Computed values

Experiment gives VSrO3 (Pm-3m) a volume of 11.35 Å³/atom (diffraction). Calculations on cubic perovskite VSrO₃ (ferromagnetic order) with LAK (remark: doubtful) yield a volume of 12 Å³/atom. In the lab, unstrained BaTiO3 (Pm-3m) shows a volume of 13.61 Å³/atom (diffraction). With r2SCAN meta-GGA, we obtain for cubic BaTiO3 (space group Pm-3m) (-0.8% biaxial strain in the (001) plane) a volume of 13 Å³/atom. With PET-MAD-S 1.6 (machine-learned potential), we obtain for LaScSi2O7 (space group C2) (-2% biaxial strain in the (001) plane) a volume of 12 Å³/atom. Experimentally, ZrSiO4 (I41/amd) has a volume of 10.90 Å³/atom (diffraction). Calculations on orthorhombic zirconium orthosilicate (space group Imm2, orthorhombic) with DFT (PBE) yield a volume of 24 Å³/atom. Calculations on TiCrC2 (space group R-3m) (-1.6% biaxial strain in the (11-20) plane) with DFT-LDA yield a density of states within about 0.2 eV of the Fermi level of 0.502 states/eV per atom and a mean Fermi velocity of 2.841 10⁵ m/s. In experiments on unstrained Te (P3221), the highest zone-centre phonon is 142 cm⁻¹ (Raman). Calculations on trigonal Te (space group P3121) (+1% biaxial strain in the (0001) plane) with r2SCAN+D4 (remark: without LO-TO splitting) yield a highest zone-center phonon of 141 cm-1. Experiment gives CdS (P63mc) a Young's modulus of 45 GPa. Experiment gives CdS (hexagonal, P63mc) a shear modulus of 15 GPa (polycrystal, 293 K). Calculations on NaCl-type cadmium(II) sulfide with DFT (PBE) yield a shear modulus (Hill average) of 33.82 GPa, a Young's modulus (Hill average) of 87.83 GPa, an elastic constant C11 of 119.0 GPa, an elastic constant C12 of 49.49 GPa and an elastic constant C44 of 33.22 GPa. Calculations on ReO3-type tungstic oxide (uniaxial strain ε = +1% along [001]) with DFT (PBEsol) yield a lowest optical phonon at the zone centre (negative if imaginary) of -309.8 cm⁻¹. As measured, HfO2 (phase not stated) at ambient pressure has a smallest direct gap of 5.9 eV. Calculations on cubic hafnium dioxide (space group Fm3̄m, cubic) (P = 16 GPa) with DFT (PBE) yield a calculated smallest direct gap of 3.933 eV. With rigid-ion Morse (force field), we obtain for cubic strontium tin oxide (space group Pm3̄m, cubic) (at the lattice parameters of SrTiO₃) a lowest optical phonon at the zone centre (negative if imaginary) of 151.3 cm⁻¹. With DFT (PBEsol), we obtain for tetragonal Ti₄ZrN₅ (space group I4/m, tetragonal) (uniaxial strain ε = -4.5% along [100]) a lattice constant c of 4.329 Å, a density of 6.100 g/cm³, a mean distance to the nearest neighbour of 2.041 Å, a shortest distance from N to its first shell of neighbours of 1.997 Å, a longest distance from N to its first shell of neighbours of 2.205 Å and a mean transverse strain of 1.022 %. Calculations on dreyerite (bismuth orthovanadate) (P = 6 GPa) with HSE06 hybrid DFT yield a calculated smallest direct gap of 3.387 eV.